Calculated properties

PBEsol gives Ta2WMo2 (C2/m) a near-Fermi-level density of states (DOS, window half-width ≈ 0.2 eV) of 0.497 states/eV per atom.
PET-MAD-S 1.6 (machine-learned potential) gives AgInTe2 (R3m) (-0.8% biaxial strain parallel to (11-20)) a volume of 33.8 Å³ per atom. Experimentally, unstrained AgInTe2 (I-42d) has a volume of 33.02 Å³/atom (diffraction).
PBEsol predicts that BaCaSb4 (Pm) has a unit-cell parameter a of 4.745 Å, a unit-cell edge length b of 4.318 Å, a lattice parameter c of 9.265 Å, a density of 5.966 g/cc, a mean nearest-neighbour distance of 3.088 Å and a β (conventional cell) of 103.1 degrees.
PBE gives CdZnO2 (R3m) (+1% biaxial strain parallel to (11-20), zero out-of-plane strain) a mean nearest-neighbour distance of 2.061 Å, a shortest Cd–neighbor distance in the first coordination shell of 2.205 Å and a distance from Cd to its farthest first-shell neighbor of 2.245 Å.
PBEsol predicts that InGaAlAs3 (Cm) has a shortest As–neighbor distance in the first coordination shell of 2.449 Å and a distance from As to its farthest first-shell neighbor of 2.636 Å.
HSE06 gives Na2Te (Fm-3m) a computed Eg^dir of 3.050 eV.
PBEsol gives RbLi4La (P6/mmm) a near-Fermi-level density of states (DOS, window half-width ≈ 0.2 eV) of 0.869 states/eV per atom.
LAK gives LaTiSi (I41md) a near-Fermi-level density of states (DOS, window half-width ≈ 0.2 eV) of 1.233 states/eV per atom.
HSE06@PBE gives CdZnIn4O8 (F-43m) (under 20 GPa pressure) a computed Eg^dir of 3.156 eV.
PBEsol gives BaSrAs4O12 (P2/m) a density of 5.020 g/cc, a mean nearest-neighbour distance of 1.938 Å, a unit-cell parameter a of 4.923 Å, a unit-cell edge length b of 8.530 Å, a lattice parameter c of 5.645 Å and a β (conventional cell) of 90.09 degrees.
PBE0@PBE gives InGa3TeSe3 (P3m1) (-2.4% biaxial strain parallel to (0001)) a computed band gap of 2.17 eV.
PET-OMat-S (machine-learned potential) gives PtAl2 (I4/mmm) (-2% biaxial strain parallel to (001)) (remark: without LO-TO splitting) an ω_max(Γ) of 423 cm-1.
HSE06@PBE gives LiBS2 (P3m1) (uniaxial [0001] strain of +2%, laterally clamped) a computed band gap of 1.68 eV.
SevenNet-l3i5 (machine-learned potential) predicts that MgGeN2 (P3m1) has an E_f of -0.41 eV/atom.
PBE+D3 gives AgCuO (Cmme) (at 10 GPa) a computed band gap of 0.00 eV.
PBEsol gives Li4Pd2AgAl (R-3m) a volume of 13.5 Å³ per atom.
r2SCAN predicts that ZrV5CN5 (P3m1) (+2% biaxial strain parallel to (0001), zero out-of-plane strain) has a mean nearest-neighbour distance of 2.093 Å, a shortest N–neighbor distance in the first coordination shell of 2.065 Å and a distance from N to its farthest first-shell neighbor of 2.503 Å.
rev-vdW-DF2 predicts that AlOCl (P2/c) (using the FeOCl cell parameters) (remark: doubtful) has a harmonic average of the effective mass of holes over crystal directions of 1.940 mₑ.
PBEsol gives ZrTi3Si4 (Pmm2) a near-Fermi-level density of states (DOS, window half-width ≈ 0.2 eV) of 0.497 states/eV per atom.
PET-OMat-S (machine-learned potential) gives GaVCSi (P3m1) an elastic stiffness constant C44 of 23.45 GPa, a Poisson's ratio νH in the Hill approximation of 0.415, a longitudinal acoustic velocity (polycrystalline average) of 5.435 km/s, a transverse elastic wave velocity in the polycrystal of 2.075 km/s and a Debye temperature derived from elastic moduli of 283.7 K.
PBEsol predicts that HfW3Mo2N6 (P-3m1) (under 16 GPa pressure) has a volume change of -3.894 %.
PBE predicts that HfTi3O8 (C222) (+4.5% biaxial strain in the (010) plane, other dimensions held) has a computed Eg^dir of 2.054 eV.
BLYP predicts that Sn2GeSeTe2 (P-3m1) (-1.6% biaxial strain parallel to (0001)) (remark: doubtful) has a strain-induced change in total energy of 3.689 meV per atom.
PET-OMat-S (machine-learned potential) gives GaVCGe (P3m1) an E_f of 0.46 eV/atom.